DFT results

orthorhombic scandium aluminum nitride Sc$_3$AlN$_4$ in #65, O$_{N}$ (next to 1 Al and 5 Sc), 1 of 16 replaced by PBEsol -> calculated largest energy gap near the Fermi level 0.257 eV, calculated gap between the highest occupied and lowest unoccupied levels 0.000 eV
monoclinic Si$_3$GeO$_8$ in #3 by PBEsol+D3(BJ) (remark: doubtful: it includes the strain energy of another functional's geometry) -> E$_f$ -2.57 eV per atom
CoNiCu in P3m1, neutral Co-on-Cu antisite, 27-atom cell, from the pure elements by LDA -> defect formation enthalpy ΔH$_f$ 0.18 eV
monoclinic Ge$_5$Sn$_7$ in #8 by PBEsol -> DOS near E$_F$ (about ±0.4 eV) 0.154 states/eV per atom
rhombohedral gallium aluminum phosphide GaAlP$_2$ in #160, Ga$_{Al}$ (q = 0), 28-atom supercell, referenced to the pure elements by PBEsol -> defect formation enthalpy ΔH$_f$ 0.34 eV
alpha-ZrSi in Pnma by rVV10 -> DOS near E$_F$ (about ±0.2 eV) 0.257 states/eV per atom
rhombohedral potassium gold antimonide K$_3$Au$_3$Sb$_2$ in #166, Sr$_{K}$ (14-fold site), 1 of 12 replaced by PBEsol -> lattice parameter along the a axis 6.141 Å, length of lattice vector c 21.57 Å, mean dopant-site bond length (CN = 14) 3.601 Å, ΔV$_{atom}$/V$_{atom}$ -0.868 %
YSc in P-6m2, under -2.4% of biaxial strain in the (0001) plane by PBEsol -> DOS near E$_F$ (about ±0.4 eV) 1.698 states/eV per atom
HfTiSi2 in Pmn21 by PBE -> lattice parameter along the a axis 3.716 Å, unit-cell parameter b 6.716 Å, length of lattice vector c 5.143 Å, calculated density 7.311 g/cc, mean distance to the closest neighbouring atom 2.534 Å, minimum distance between any two atoms 2.437 Å
orthorhombic tantalum tungsten nitride Ta$_3$WN$_4$(100) surface in #44, 4.4 Å thick film by PBEsol -> specific surface energy 3.22 J/m²
CuAu-ordered AlGaN$_2$ in #115 by PBEsol -> mean atomic volume 10.9 Å³ per atom
orthorhombic Al$_4$PAs$_3$ in #38 by PBEsol -> longitudinal sound speed in the polycrystalline material 6.204 km/s, transverse elastic wave velocity in the polycrystal 3.478 km/s, elastic Debye temperature θ$_D$ 409.5 K
vacancy-ordered double perovskite Rb$_2$WCl$_6$ in #225 by PBE -> DOS near E$_F$ (about ±0.2 eV) 1.174 states/eV per atom
gallium aluminum phosphide GaAl$_2$P$_3$, thin film exposing the (010) face, approximately 12 Å thick, {110} in cubic notation, with antimony replacing the outermost phosphorus by RPBE+D3 -> IP 4.13 eV
rutile HfO$_2$(100) surface, 12.0 Å thick film by LDA -> calculated smallest direct gap 4.070 eV; vs observed: bulk HfO2 (monoclinic, P21/c): smallest direct gap = 5.61 eV (powder, 300 K, diffuse reflectance)
monoclinic Bi$_3$SbTe$_6$ in #6 by LDA (VWN) -> calculated E$_{gap}$ 0.17 eV
rhombohedral magnesium indium aluminum oxide MgInAlO$_4$ in #160, V$_{In}$ (q = 0), 28-atom supercell, referenced to the pure elements by revPBE (remark: doubtful: it includes the strain energy of another functional's geometry) -> defect formation enthalpy ΔH$_f$ 8.14 eV
trigonal BaTaSbO$_6$ in #149 by PBEsol -> mean atomic volume 15.7 Å³ per atom
orthorhombic titanium silicide TiSi in #65, V$_{Si}$ (q = 0), Ti-rich limit, 32-atom supercell by r2SCAN (remark: doubtful: it includes the strain energy of another functional's geometry) -> defect formation enthalpy ΔH$_f$ 0.80 eV
WZ GaAs, V$_{As}$ (q = 0), 36-atom supercell by LDA -> calculated largest energy gap near the Fermi level 0.209 eV, calculated gap between the highest occupied and lowest unoccupied levels 0.000 eV; vs observed: undoped GaAs (zincblende, F-43m): band gap = 1.42 eV (300 K, spectroscopic ellipsometry)
cubic perovskite CsCdBr$_3$ in #221, Au$_{Cd}$, x_Au = 25% by HSE06 -> calculated gap between the highest occupied and lowest unoccupied levels 0.835 eV, total spin moment per cell 0.997 μ_B, max. atomic spin moment m$_s$ 0.369 μ_B
Ga5AlN6 in Cm, neutral Ga vacancy (site 2 of 5), 36-atom cell, from the pure elements by PBE+D3(BJ) (remark: doubtful: it includes the strain energy of another functional's geometry) -> defect formation enthalpy ΔH$_f$ 7.49 eV
ZB InP(110) surface, 8.2 Å thick film by LDA -> CBM depth below vacuum 4.19 eV; vs observed: electron affinity = 4.38 eV (single crystal, (110) face, photoelectric threshold minus gap)
monoclinic SnGeS$_2$Se$_2$ in #6, ultrathin sheet, number of layers: 3 by LDA (remark: doubtful: the gap is so narrow that the bands may be crossed or inverted) -> calculated smallest direct gap 0.165 eV